Computed values

compound; space group; case; experimental value; theory; remark; result
rhombohedral SnLa2SrO6; R-3, #148; -; -; r2SCAN; -; average volume per atom 15.6 A^3/atom
monoclinic Zn3NaKO4; Cm, #8; -; -; r2SCAN; -; "lowest optical-branch frequency at the BZ center (negative for an imaginary mode) 99.18 1/cm; direction-averaged optical dielectric constant 3.668; long-wavelength index of refraction (isotropic average) 1.915"
trigonal HfSSe; P3m1, #156; -1.6% biaxial strain parallel to (0001); -; PET-OMat-S+D3(BJ) (machine-learned potential); -; "E_strained − E_unstrained 5.448 meV per atom; mean in-plane stress σ_∥ (positive = tensile) -2.422 GPa"
trigonal CdGeTeO6; P312, #149; -; -; HSE06; without LO-TO splitting; highest phonon wavenumber at q = 0 (without LO–TO splitting) 738 1/cm
Sn3Pb3Si2; P3m1; +1% biaxial strain in the (0001) plane; -; HSE06; -; "density of states within about 0.2 eV of the Fermi energy 0.130 states/eV per atom; E_strained − E_unstrained 1.944 meV per atom; mean in-plane stress σ_∥ (positive = tensile) 0.930 GPa"
tetragonal Ni2PtMo; I-4m2, #119; -; -; AM05; -; average volume per atom 12.6 A^3/atom
monoclinic RuGe2; C2/m, #12; -; -; BLYP; -; average volume per atom 17.1 A^3/atom
alpha-tin; Fd-3m, #227; +3% biaxial strain parallel to (001); unstrained Sn (Fd-3m): volume = 34.19 Å³/atom (diffraction); r2SCAN+D3(BJ); -; average volume per atom 35.9 A^3/atom
orthorhombic La2S2Se; Immm, #71; -; -; r2SCAN; -; average volume per atom 33.4 A^3/atom
Mg4Pt3AuGa2; C2; -; -; HSE06; -; formation energy -0.79 eV/atom
rhombohedral SnCu2Cl6; R3, #146; -; -; rVV10; -; formation energy -0.89 eV/atom
cubic BiAgFr2Cl6; Fm-3m, #225; -; -; optB88-vdW; -; hole conductivity effective mass (directional harmonic mean) 0.443 m₀
CdSiF6; R-3; -; -; HSE03; -; "C13 17.02 GPa; C33 58.30 GPa; C44 32.98 GPa; Poisson's ratio ν_H in the Hill approximation 0.101; polycrystalline longitudinal sound velocity 3.429 km/s; speed of sound (shear waves, polycrystal) 2.285 km/s"
tetragonal NbSrNO2; I4cm, #108; uniaxial strain ε = -0.5% along [110]; -; r2SCAN+rVV10; -; average volume per atom 13.2 A^3/atom
tetragonal PdBaN; P4_2/mmc, #131; -; -; r2SCAN; -; density of states within about 0.2 eV of the Fermi energy 0.420 states/eV per atom
orthorhombic Co2LaAs2; Fmmm, #69; -; Co2LaAs2 (I4/mmm): saturation moment per atom = 0.2 μB (single crystal, 2 K, magnetization against field); r2SCAN-L; -; magnetic moment 0.36 μB/atom
rhombohedral SnPb2I6; R-3m, #166; -; -; r2SCAN+rVV10; without LO-TO splitting; highest phonon wavenumber at q = 0 (without LO–TO splitting) 144 1/cm
tetragonal AgRb3Br2; I4/mmm, #139; -; -; MACE-MPA-0 (machine-learned potential); -; average volume per atom 44.2 A^3/atom
rhombohedral ordered Sn0.25Si0.75; R-3m, #166; +3% biaxial strain parallel to (0001); -; r2SCAN; -; ε_⊥ (normal to the (0001) plane) -1.148 %
rhombohedral Sn2Cs2O3; R-3m, #166; -; -; MACE-MPA-0 (machine-learned potential); -; formation energy -1.55 eV/atom
cubic Al2Co; Fm-3m, #225; -; -; OFR2; -; formation energy -0.29 eV/atom
orthorhombic PdAu2SrGe; Imm2, #44; -; -; PET-MAD-S 1.6 (machine-learned potential); doubtful: it relaxed to a cell whose proportions differ from the given one's by over 8%; average volume per atom 21.4 A^3/atom
CrB-type YGe; Cmcm, #63; -3.6% strain along the [100] axis, no transverse cell relaxation; -; PET-OMat-S (machine-learned potential); without LO-TO splitting; highest phonon wavenumber at q = 0 (without LO–TO splitting) 217 1/cm
MoNi; P4/mmm; -; -; r2SCAN; -; "density of states within about 0.2 eV of the Fermi energy 1.079 states/eV per atom; avg. Fermi velocity v_F 3.930 10⁵ m/s; isotropically averaged Drude plasma energy 6.855 eV; intraband plasma energy for polarisation parallel to the basal plane 7.352 eV; c-axis unscreened plasma energy 5.733 eV; ρ × λ (directional average) 5.677 10⁻¹⁶ Ω m²"